Simulation summary

According to PBE+D3(BJ), rock-salt KBr [Fm-3m] (at 4 GPa) has a hole effective mass (harmonic mean over directions) of 1.048 mₑ.
According to vdW-DF-cx, δ-TaN has a N(E) within ~0.2 eV of E_F of 0.407 states/eV per atom.
At the DFT-PBE level, Zn₂TeSe [No. 115] ((100) in-plane biaxial strain of -0.5%) shows an energy relative to the unstrained structure of 0.412 meV per atom and a mean in-plane stress σ_∥ (positive = tensile) of -0.493 GPa.
According to PET-MAD-S 1.6 (machine-learned potential), HfTeF₂ [No. 123] ((001) in-plane biaxial strain of -1%) has a cell volume per atom of 23.5 A^3/atom.
According to DFT-PBE, Ca₂Cu₆P₅ [No. 139] ((001) in-plane biaxial strain of +1%) has a N(E) within ~0.4 eV of E_F of 0.207 states/eV per atom and an energy relative to the unstrained structure of 0.983 meV per atom.
At the vdW-DF level, TiCoNi₃Si₁₀ [No. 160] shows a N(E) within ~0.4 eV of E_F of 0.301 states/eV per atom.
At the DFT-PBE level, Sc2InAlN4 [Pmmm] shows a hole effective mass (harmonic mean over directions) of 0.385 mₑ.
According to MACE-MPA-0 (machine-learned potential), InAlGa₂Se₆ [No. 8] has a shear modulus (VRH average) of 18.05 GPa, an E_Hill of 47.82 GPa, a Poisson's ratio (Hill) of 0.325, a v_L (polycrystal) of 3.692 km s⁻¹, a transverse elastic wave velocity in the polycrystal of 1.882 km s⁻¹ and a Debye temperature (elastic) of 215.9 K.
At the GFN1-xTB (tight binding) level, MoW₃S₈ [No. 44] ((010) in-plane biaxial strain of -2%) shows an energy relative to the unstrained structure of 10.02 meV per atom and a mean in-plane stress σ_∥ (positive = tensile) of -4.825 GPa.
At the DFT-PBE level, a two-dimensional structure of GeSc₂SeTe₃ (remark: doubtful) shows a work function φ of 4.62 eV.
At the SCAN level, Ta₂TiMoC₂ [No. 156] shows a N(E) within ~0.2 eV of E_F of 0.543 states/eV per atom.
At the DFT (r2SCAN) level, post-perovskite CaIrO₃ ((001) in-plane biaxial strain of +1.6%) shows a net spin moment of 0.20 Bohr magnetons per atom. In experiments on unstrained CaIrO3 (Cmcm), the saturation moment per atom is 0.008 μB (polycrystal, 5 K, SQUID magnetometry).